HSE06 predicts that orthorhombic MoOs₃ [#59] (+0.75% equibiaxial strain in (100)) has a mean density of states in a window of roughly ±0.2 eV centred on E_F of 0.622 states/eV per atom, an elastic strain energy of 3.892 meV per atom and a mean in-plane stress σ_∥ (positive = tensile) of 5.873 GPa. r²SCAN+rVV10 predicts that cubic HI [#225] (at 1.5 GPa) has a mean density of states in a window of roughly ±0.2 eV centred on E_F of 0.526 states/eV per atom and an average Fermi velocity of 5.514 10⁵ m/s. r²SCAN-L predicts that Cd3SnTe4 [Pm-3m] (+1.5% shear strain between [110] and [001]) has a mean density of states in a window of roughly ±0.2 eV centred on E_F of 0.185 states/eV per atom, an elastic strain energy of 0.391 meV per atom and a shear stress of 0.292 GPa. HSE06 predicts that hexagonal Nb₆CuP₂ [#189] has a mean density of states in a window of roughly ±0.2 eV centred on E_F of 0.612 states/eV per atom. HSE06+D3(BJ) gives CuSnBi [R-3m] (on the lattice of NiSnBi) a mean density of states in a window of roughly ±0.2 eV centred on E_F of 0.337 states/eV per atom. HSE12 predicts that Ni5GaP [P4/mmm] has a mean density of states in a window of roughly ±0.2 eV centred on E_F of 0.085 states/eV per atom. r2SCAN gives tetragonal WCo₃Si₅ [#119] (-0.8% equibiaxial strain in (001)) a mean density of states in a window of roughly ±0.2 eV centred on E_F of 0.257 states/eV per atom, an elastic strain energy of 1.573 meV per atom and a mean in-plane stress σ_∥ (positive = tensile) of -2.395 GPa. PBEsol gives tetragonal Cu₂In [#139] a mean density of states in a window of roughly ±0.2 eV centred on E_F of 0.232 states/eV per atom, an average Fermi velocity of 11.80 10⁵ m/s and a relative energy vs. the P63/mmc polymorph of -34.31 meV per atom. optB88-vdW predicts that tetragonal Co₃Pt₄Cu [#123] has a mean density of states in a window of roughly ±0.2 eV centred on E_F of 1.007 states/eV per atom, a degree of spin polarisation around E_F of -59.47 % and a largest local spin magnetic moment μ_spin of 1.837 μ_B. AM05 predicts that Y4SnSbS2 [P2/m] (-0.8% biaxial strain in the (010) plane) has a mean density of states in a window of roughly ±0.2 eV centred on E_F of 0.334 states/eV per atom. PBEsol predicts that CoPtNi2Al4 [I4mm] has a mean density of states in a window of roughly ±0.2 eV centred on E_F of 0.607 states/eV per atom, a shear modulus (VRH average) of 57.96 GPa, a Young's modulus (Voigt–Reuss–Hill average) of 157.3 GPa, an elastic stiffness constant C11 of 302.6 GPa, an elastic stiffness constant C12 of 76.99 GPa and an elastic stiffness constant C13 of 173.5 GPa. MVS predicts that tetragonal UPTe [#139] has a mean density of states in a window of roughly ±0.2 eV centred on E_F of 0.523 states/eV per atom, a degree of spin polarisation around E_F of 55.70 % and a largest local spin magnetic moment μ_spin of 1.974 μ_B. Measurements on it find an ordered moment of 1.44 μB (for U, at liquid helium temperature, by neutron diffraction). LDA gives tetragonal CrRhPd₆ [#123] (remark: not the ground state; doubtful) a mean density of states in a window of roughly ±0.2 eV centred on E_F of 1.513 states/eV per atom, a degree of spin polarisation around E_F of 31.31 % and a largest local spin magnetic moment μ_spin of 2.723 μ_B. PBEsol gives PdPt2Si4 [R-3m] (-2.4% biaxial strain in the (0001) plane) a mean density of states in a window of roughly ±0.2 eV centred on E_F of 0.344 states/eV per atom, an elastic strain energy of 18.38 meV per atom and a mean in-plane stress σ_∥ (positive = tensile) of -7.818 GPa. PBEsol predicts that monoclinic Bi₄As₃Se [#6] has a mean density of states in a window of roughly ±0.2 eV centred on E_F of 0.395 states/eV per atom, a shear modulus (VRH average) of 15.06 GPa, a Young's modulus (Voigt–Reuss–Hill average) of 41.15 GPa, a polycrystalline Poisson's ratio ν (Hill average) of 0.366, a polycrystalline longitudinal sound velocity of 2.856 km/s and an isotropic aggregate V_S of 1.312 km/s. r2SCAN predicts that tetragonal VPd₇ [#139] has a mean density of states in a window of roughly ±0.2 eV centred on E_F of 0.897 states/eV per atom. TM predicts that Heusler TiCo₂Al has a mean density of states in a window of roughly ±0.2 eV centred on E_F of 0.349 states/eV per atom, an average Fermi velocity of 3.520 10⁵ m/s, a degree of spin polarisation around E_F of 99.88 % and a largest local spin magnetic moment μ_spin of 0.658 μ_B. Experiment gives TiCo2Al (Fm-3m) an ordered moment of 0.35 μB (for Co). PBEsol gives hexagonal GdRhGa [#189] a mean density of states in a window of roughly ±0.2 eV centred on E_F of 0.683 states/eV per atom, a degree of spin polarisation around E_F of -1.06 % and a largest local spin magnetic moment μ_spin of 6.797 μ_B. PBEsol predicts that Rh3Zn2Sb [P-3m1] has a mean density of states in a window of roughly ±0.2 eV centred on E_F of 0.567 states/eV per atom. PBEsol gives ZrTa7 [P4/mmm] a mean density of states in a window of roughly ±0.2 eV centred on E_F of 1.489 states/eV per atom. r2SCAN gives tetragonal PdCoIn₄ [#123] a mean density of states in a window of roughly ±0.2 eV centred on E_F of 0.576 states/eV per atom. HSE06 predicts that tetragonal TiNb₄Mo₅ [#123] (remark: doubtful) has a mean density of states in a window of roughly ±0.2 eV centred on E_F of 0.668 states/eV per atom. PBEsol predicts that Pd2Pt6Si [Immm] (-1.5% uniaxial strain along [010], other dimensions held) has a mean density of states in a window of roughly ±0.2 eV centred on E_F of 0.987 states/eV per atom, an elastic strain energy of 4.269 meV per atom and an axial stress under uniaxial loading (tensile positive) of -6.600 GPa. r²SCAN-L gives TiV5W2 [I4/mmm] a mean density of states in a window of roughly ±0.2 eV centred on E_F of 1.544 states/eV per atom. r2SCAN gives hexagonal Ta₄MgC₂As [#187] a mean density of states in a window of roughly ±0.2 eV centred on E_F of 0.349 states/eV per atom, a shear modulus (VRH average) of 109.4 GPa, a Young's modulus (Voigt–Reuss–Hill average) of 266.1 GPa, an elastic stiffness constant C11 of 298.3 GPa, an elastic stiffness constant C12 of 50.70 GPa and an elastic stiffness constant C13 of 112.2 GPa. PBEsol gives cubic HfAuCu₄ [#216] a mean density of states in a window of roughly ±0.2 eV centred on E_F of 0.527 states/eV per atom. PBEsol predicts that hexagonal Y₃MnAl₃Sn₂ [#189] has a mean density of states in a window of roughly ±0.2 eV centred on E_F of 0.642 states/eV per atom, a degree of spin polarisation around E_F of -61.14 % and a largest local spin magnetic moment μ_spin of 2.007 μ_B. AM05 gives tetragonal ZrNiZnSi₂ [#119] a mean density of states in a window of roughly ±0.2 eV centred on E_F of 0.259 states/eV per atom. revTPSS gives cubic SrVO₃ [#221] a mean density of states in a window of roughly ±0.2 eV centred on E_F of 0.331 states/eV per atom. TPSS predicts that tetragonal Hf₂TiRu [#123] (+0.75% equibiaxial strain in (001)) has a mean density of states in a window of roughly ±0.2 eV centred on E_F of 1.326 states/eV per atom, an average Fermi velocity of 2.901 10⁵ m/s, an elastic strain energy of 1.093 meV per atom and a mean in-plane stress σ_∥ (positive = tensile) of 1.649 GPa. HISS gives trigonal Mn₅Pd [#164] (remark: doubtful) a mean density of states in a window of roughly ±0.2 eV centred on E_F of 0.735 states/eV per atom. r²SCAN+D3(BJ) gives orthorhombic MoP₂ [#36] (+0.75% uniaxial deformation along [100]) a mean density of states in a window of roughly ±0.2 eV centred on E_F of 0.161 states/eV per atom, an elastic strain energy of 0.777 meV per atom and an axial stress under uniaxial loading (tensile positive) of 2.178 GPa.